{"compound": "Ag6InSn", "space_group": "P4/mmm", "system": "Hg substituting for In, 1 in 4", "method": "PBEsol", "a-axis length [Å]": 4.164, "lattice constant c [Å]": 8.268, "⟨dNN⟩ (dopant site, 12-fold coordination) [Å]": 2.934, "ΔV/V (per-atom volumes) [%]": -0.051}
{"compound": "tetragonal HfVO4", "space_group": "I41md, #109", "method": "PBE", "a-axis length [Å]": 6.683, "lattice constant c [Å]": 6.132, "crystallographic density Dx [g/cm³]": 7.118, "average distance from each atom to its closest neighbor [Å]": 1.952, "shortest interatomic distance [Å]": 1.915}
{"compound": "alpha-Na3PS4", "method": "PBE", "a-axis length [Å]": 7.004, "lattice constant c [Å]": 7.150, "crystallographic density Dx [g/cm³]": 2.161, "average distance from each atom to its closest neighbor [Å]": 2.370, "average distance between P and its 4 nearest neighbours [Å]": 2.068, "measured": "a = 6.952, c = 7.076 Å (tetragonal); Na3PS4 (cubic, I-43m): density 2.2 g/cm³ (approximate value)"}
{"compound": "tetragonal HfCoNiSi2", "space_group": "I-4m2, #119", "method": "PBEsol", "a-axis length [Å]": 3.688, "lattice constant c [Å]": 9.629}
{"compound": "dolomite-type MgCdC2O6", "space_group": "R-3, #148", "method": "PBE", "a-axis length [Å]": 4.846, "lattice constant c [Å]": 15.85, "measured": "a = 4.782, c = 15.697 Å (powder XRD)"}
{"compound": "trigonal NbSi7C8", "space_group": "P3m1, #156", "system": "Si-site Ga (GaSi) (site 6 of 7), 14.3% Ga-doped", "method": "LDA", "a-axis length [Å]": 3.110}
{"compound": "In3AlO6", "space_group": "R3", "method": "r²SCAN", "a-axis length [Å]": 5.334, "lattice constant c [Å]": 14.08}
{"compound": "cubic ordered V3Sn0.5Si0.5", "space_group": "Pm-3, #200", "method": "PBE", "a-axis length [Å]": 4.835, "crystallographic density Dx [g/cm³]": 6.646, "average distance from each atom to its closest neighbor [Å]": 2.371, "average distance between Sn and its 12 nearest neighbours [Å]": 2.739}
{"compound": "rhombohedral ordered Cd0.5Zn0.5Te", "space_group": "R3m, #160", "method": "PBEsol", "a-axis length [Å]": 4.432, "lattice constant c [Å]": 21.87, "crystallographic density Dx [g/cm³]": 5.797, "average distance from each atom to its closest neighbor [Å]": 2.677, "shortest interatomic distance [Å]": 2.626}
{"compound": "hexagonal ordered W0.5Mo0.5Se2", "space_group": "P-6m2, #187", "system": "Se-site Sb (SbSe) (next to 3 Mo), 1 out of 16", "method": "PBE+D3(BJ)", "a-axis length [Å]": 3.286, "lattice constant c [Å]": 12.79, "⟨dNN⟩ (dopant site, 3-fold coordination) [Å]": 2.751, "ΔV/V (per-atom volumes) [%]": 0.605}
{"compound": "tetragonal ZrO2", "space_group": "P42/nmc, #137", "system": "Zr-site Y (YZr), 1 out of 8", "method": "PBE", "a-axis length [Å]": 3.662, "lattice constant c [Å]": 5.270, "⟨dNN⟩ (dopant site, 4-fold coordination) [Å]": 2.281, "ΔV/V (per-atom volumes) [%]": 1.954}
{"compound": "monoclinic ordered In0.4Ga0.6P", "space_group": "Cm, #8", "method": "PBE", "a-axis length [Å]": 6.950, "b-axis length [Å]": 20.16, "lattice constant c [Å]": 4.010}
{"compound": "Ti3Ta5C4", "space_group": "P3m1", "system": "Zr substituting for Ti (site 3 of 3), 11.1% Zr", "method": "PBEsol", "a-axis length [Å]": 3.055, "lattice constant c [Å]": 19.68, "⟨dNN⟩ (dopant site, 6-fold coordination) [Å]": 2.248, "ΔV/V (per-atom volumes) [%]": 1.277}
{"compound": "spinel MgCr2S4", "system": "Cr-site Pd (PdCr), 25% Pd-doped", "method": "r²SCAN", "a-axis length [Å]": 10.19, "⟨dNN⟩ (dopant site, 6-fold coordination) [Å]": 2.459, "ΔV/V (per-atom volumes) [%]": 0.462}
{"compound": "tetragonal HfCuGe", "space_group": "I4/mmm, #139", "method": "PBEsol", "a-axis length [Å]": 3.741, "lattice constant c [Å]": 13.34, "crystallographic density Dx [g/cm³]": 11.19, "average distance from each atom to its closest neighbor [Å]": 2.582, "shortest interatomic distance [Å]": 2.520, "measured": "a = 3.764 Å (single crystal, single-crystal X-ray diffraction)"}
{"compound": "Ti4CN3", "space_group": "C2/m", "method": "PBEsol", "a-axis length [Å]": 9.919, "b-axis length [Å]": 2.987, "lattice constant c [Å]": 5.174, "crystallographic density Dx [g/cm³]": 5.400, "average distance from each atom to its closest neighbor [Å]": 2.105, "conventional unit cell angle β [deg]": 100.0}
{"compound": "trigonal ordered Sn0.25Si0.25Ge0.5", "space_group": "P3m1, #156", "system": "Ge-site Sb (SbGe) (next to 1 Ge and 3 Sn), 1 out of 18", "method": "PBEsol", "a-axis length [Å]": 4.125, "lattice constant c [Å]": 6.830, "⟨dNN⟩ (dopant site, 4-fold coordination) [Å]": 2.734, "ΔV/V (per-atom volumes) [%]": 1.350}
{"compound": "spinel ZnCo2S4", "method": "PBE", "a-axis length [Å]": 9.638}
{"compound": "hexagonal La2O3", "space_group": "P-3m1, #164", "method": "PBE", "a-axis length [Å]": 3.944, "lattice constant c [Å]": 6.192, "crystallographic density Dx [g/cm³]": 6.487, "average distance from each atom to its closest neighbor [Å]": 2.446, "shortest interatomic distance [Å]": 2.372, "measured": "a = 3.93, c = 6.12 Å (hexagonal La2O3 type, X-ray diffraction), density 6500 kg/m³"}
{"compound": "orthorhombic MoB4", "space_group": "Immm, #71", "method": "PBEsol", "a-axis length [Å]": 2.940, "b-axis length [Å]": 4.949, "lattice constant c [Å]": 5.755, "crystallographic density Dx [g/cm³]": 5.521, "average distance from each atom to its closest neighbor [Å]": 1.859, "shortest interatomic distance [Å]": 1.774, "measured": "MoB4 (hexagonal): density 6.18 g/cm³ (theoretical density)"}
{"compound": "triclinic Si3GeSn2", "space_group": "P1, #1", "method": "PBEsol", "a-axis length [Å]": 4.128, "b-axis length [Å]": 7.166, "lattice constant c [Å]": 10.86}
{"compound": "wurtzite GaN", "space_group": "P63mc", "system": "O substituting for N, 1 in 18", "method": "PBE", "a-axis length [Å]": 3.231, "lattice constant c [Å]": 5.274, "⟨dNN⟩ (dopant site, 4-fold coordination) [Å]": 2.054, "ΔV/V (per-atom volumes) [%]": 1.259}
{"compound": "SiGe", "space_group": "P-6m2", "system": "Mg substituting for Si (next to 4 Si), 1 in 16", "method": "PBE", "a-axis length [Å]": 3.962, "lattice constant c [Å]": 13.21, "⟨dNN⟩ (dopant site, 4-fold coordination) [Å]": 2.585, "ΔV/V (per-atom volumes) [%]": 1.711}
{"compound": "orthorhombic ordered Hf0.25Zr0.75N", "space_group": "Cmmm, #65", "method": "PBE", "a-axis length [Å]": 6.485, "b-axis length [Å]": 9.169, "lattice constant c [Å]": 3.239, "crystallographic density Dx [g/cm³]": 8.762, "average distance from each atom to its closest neighbor [Å]": 2.276, "average distance between N and its 6 nearest neighbours [Å]": 2.292}
{"compound": "monoclinic Ga2BP3", "space_group": "Pm, #6", "method": "PBE", "a-axis length [Å]": 6.409, "b-axis length [Å]": 3.642, "lattice constant c [Å]": 8.990}
{"compound": "monoclinic ZrSn3S8", "space_group": "C2/m, #12", "system": "S-site Sb (SbS) (site 3 of 4), 12.5% Sb-doped", "method": "r2SCAN+D3(BJ)", "a-axis length [Å]": 25.71, "b-axis length [Å]": 3.664, "lattice constant c [Å]": 6.450, "⟨dNN⟩ (dopant site, 3-fold coordination) [Å]": 2.913, "ΔV/V (per-atom volumes) [%]": 7.150}
{"compound": "CuAl2-type Ta2Ni", "method": "PBEsol", "a-axis length [Å]": 6.161, "lattice constant c [Å]": 4.810, "measured": "a = 6.216, c = 4.872 Å (diffraction)"}
{"compound": "O1-CoO2", "method": "PBE+D3(BJ)", "a-axis length [Å]": 2.815, "lattice constant c [Å]": 4.340, "crystallographic density Dx [g/cm³]": 5.069, "average distance from each atom to its closest neighbor [Å]": 1.876, "average interlayer spacing [Å]": 4.340, "measured": "a = 2.82, c = 4.238 Å (X-ray powder diffraction)"}
{"compound": "trigonal LiSbTe2", "space_group": "P-3m1, #164", "method": "PBEsol", "a-axis length [Å]": 4.265, "lattice constant c [Å]": 6.969}
{"compound": "orthorhombic SrCu2O3", "space_group": "Cmmm, #65", "system": "O-site N (NO) (3-fold site), 16.7% N-doped", "method": "PBEsol", "a-axis length [Å]": 3.870, "b-axis length [Å]": 11.51, "lattice constant c [Å]": 3.538, "⟨dNN⟩ (dopant site, 3-fold coordination) [Å]": 1.876, "ΔV/V (per-atom volumes) [%]": 0.364}
{"compound": "β-MoSi2", "method": "PBE", "a-axis length [Å]": 4.613, "lattice constant c [Å]": 6.612, "measured": "a = 4.613 Å (C40)"}
{"compound": "monoclinic BaThTe4", "space_group": "C2/m, #12", "method": "r²SCAN", "a-axis length [Å]": 16.32, "b-axis length [Å]": 6.505, "lattice constant c [Å]": 10.52, "crystallographic density Dx [g/cm³]": 6.732, "average distance from each atom to its closest neighbor [Å]": 3.189, "conventional unit cell angle β [deg]": 129.0, "measured": "b = 6.38 Å (100 K, X-ray diffraction, on the paper's own axes)"}